| formula | space group | case | theory | remark | result | expt. |
|---|---|---|---|---|---|---|
| TiBiRu2O6 | R3 | - | r²SCAN+rVV10 | doubtful: it includes the strain energy of another functional's geometry | energy of mixing from BiRuO3 and TiRuO3 in the R3c structure 93.26 meV/atom | - |
| CdCuGe | Ima2 | Bi_Ge, 1-in-8 replacement | DFT (PBE) | doubtful: it includes the strain energy of another functional's geometry | substitution energy 0.18 eV | - |
| GaAlP2 | Pmn21 | (100) surface, 3.8 Å film | DFT (PBEsol) | - | ionization energy 5.91 eV | - |
| 2H-WSSe | - | sheet, 3-layer-thick film | rev-vdW-DF2 | - | calculated band gap 0.33 eV | WSSe (P3m1): optical gap = 1.9 eV (film, 1 layer, 0 K, photoluminescence) |
| ordered In0.5Ga0.25Al0.25N | Pm | neutral Al_Ga, 32 atoms per supercell, pure elements as reference | DFT (PBE) | - | formation energy -1.83 eV | - |
| PtPdNi2Si2Ge2 | Pm | - | LDA (VWN) | - | density of states within about 0.4 eV of the Fermi level 0.270 states/eV per atom | - |
| MoSTe | - | sheet | DFT (PBEsol) | doubtful | electron affinity 3.35 eV | - |
| CsCl-type SiCo | - | Pt_Co, 1-in-16 replacement | DFT (PBEsol) | - | largest spin moment on one atom 0.549 μB | - |
| hexagonal Ag2O | - | (11-20) slab, thickness t = 7.7 Å | LDA (VWN) | - | density of states within about 0.2 eV of the Fermi level 0.842 states/eV per atom | - |
| Hf3S4 | C2/m | (0 0 1) slab, thickness t = 11.2 Å | DFT (PBE) | - | calculated band gap 0.00 eV | - |
| MgTiAgTl | - | (110) film, approximately 10 Å thick, with Pb on the outermost Tl sites | optB88-vdW | doubtful | density of states at the Fermi level 0.768 states/eV per atom | - |
| Li4RhH4 | I4/m | Pd_Rh, 1-in-4 replacement | DFT (PBEsol) | - | lattice constant a 6.222 Å; lattice constant c 4.033 Å; mean distance from the doped site to its 4 nearest neighbours 1.798 Å; change in volume per atom 0.267 % | - |
| CaV2As2 | P-3m1 | (11-20) surface, 3.9 Å film | DFT (PBE) | - | electron affinity 4.06 eV | - |
| ordered Mg0.4Zn0.6S | Cm | neutral Mg_Zn (site 3 of 3), 30 atoms per supercell, pure elements as reference | DFT (PBEsol) | - | formation energy -1.18 eV | - |
| ordered AlAs0.25P0.75 | P-43m | - | WC | - | calculated band gap 1.21 eV | - |
| ZnSnN2 | R3m | neutral H interstitial, 28-atom cell, from the pure elements | DFT (PBEsol) | - | formation energy -0.31 eV | - |